With r²SCAN, we obtain for Ga2Al3O8 [C2/m] (-1.5% uniaxial strain parallel to [100]) a density of states within about 0.4 eV of the Fermi level of 0.375 states/eV per atom, an energy relative to the unstrained cell of 1.539 meV/atom and a uniaxial stress, positive in tension of -3.241 GPa.
Calculations on Ti2HfTaC2N2 [C2/m] with HSE12s yield a computed band gap of 0.00 eV.
Calculations on Pb3SSe2 [P-3m1] with r²SCAN yield a volume of 28.5 Å³ per atom.
With r²SCAN, we obtain for Pd3In2Sn3 [R-3m] a density of 9.137 g/cm³, a mean distance to the nearest neighbour of 2.875 Å, a lattice constant a of 6.668 Å, a lattice constant c of 12.81 Å and a mean distance from the Pd site to its 12 nearest neighbours of 3.105 Å.
Calculations on FeAu2In [Pmmm] (+3% uniaxial strain parallel to [100]) with HSE06 yield a volume of 17.7 Å³ per atom.
With AM05, we obtain for Ti2SnP [P6_3/mmc] a computed band gap of 0.00 eV.
With optB88-vdW, we obtain for Nb6Cu7 [R-3m] (in the Nb6Pt7 lattice) a magnetic moment of 0.11 μB per atom.
Calculations on ZrRuIr2 [P4/mmm] with HSE06 (remark: doubtful: it includes the strain energy of another functional's geometry) yield a formation energy of -0.70 eV per atom.
Calculations on indium(I) bromide [Cmcm] with GW (G₀W₀@PBE) yield a computed smallest direct gap of 1.694 eV. Measurements on it find a smallest direct gap of 2.33 eV (2 K, polarised reflection).
With MACE-MPA-0 (machine-learned potential), we obtain for Ti2NbGe2 [P4/mbm] a bulk modulus of 158 GPa.
With r²SCAN, we obtain for CdGa4As4Se [R3m] (+3% uniaxial strain along [11-20]) an energy relative to the unstrained cell of 6.222 meV/atom and a uniaxial stress, positive in tension of 2.840 GPa.
Calculations on Cs2PbCl5Br [I4mm] with GGA-PBEsol (remark: doubtful) yield a hole mass (harmonic mean over directions) of 1.261 m_e.
Calculations on BaAuZn [Cmcm] with GGA-PBEsol yield a density of states within about 0.4 eV of the Fermi level of 0.584 states/eV per atom and a highest zone-centre vibration of the computed cell of 151.0 cm⁻¹.
With r²SCAN, we obtain for Mg2Pb2Zn3S7 [Cm] a mean distance from the Pb site to its 4 nearest neighbours of 2.865 Å.
With rigid-ion Morse (force field), we obtain for Sr2ZrSnO6 [P2_1/c] a shear modulus (Hill average) of 85.34 GPa, a Young's modulus (Hill average) of 215.8 GPa, a Poisson's ratio (Hill average) of 0.264, a longitudinal speed of sound in a polycrystal of 6.756 km/s, a transverse speed of sound in a polycrystal of 3.825 km/s and an elastic Debye temperature of 529.3 K.
With rMS-RPBEl, we obtain for CoIrNi2Cu2 [C2/m] a magnetic moment of 0.51 μB per atom.
With r²SCAN, we obtain for Mn4GaSn [Cmmm] (remark: doubtful) a lattice constant b of 10.06 Å.
With GGA-PBEsol, we obtain for Li2CdGeS4 [I-42m] (remark: doubtful) a lattice constant c of 11.11 Å.
With PBEsol+DMFT, we obtain for Co3RuAg6Cu6 [Pm] (-0.5% uniaxial strain parallel to [100]) a largest lasting moment of a d shell in the paramagnet of 1.395 μB, a largest instantaneous moment of a d shell of 1.790 μB and a mass enhancement of the quasiparticles of 3.356.
Calculations on Ba2SnTe3 [C2/c] with r²SCAN yield a computed smallest direct gap of 2.082 eV.
With optPBE-vdW, we obtain for PtAu5 [C2/m] a formation energy of 0.01 eV per atom.
With GGA-PBEsol, we obtain for CoNi2Si3 [P4/mmm] a computed band gap of 0.00 eV.
With GFN1-xTB (tight binding), we obtain for ordered Ga0.4Al0.6P0.2As0.8 [Imm2] a volume of 22.3 Å³ per atom.
With r²SCAN, we obtain for BaMnSb2O8 [C2/m] (up-up-down spin configuration) a largest spin moment on one atom of 2.790 μB and an energy relative to the parallel start of -4.882 meV per Mn atom.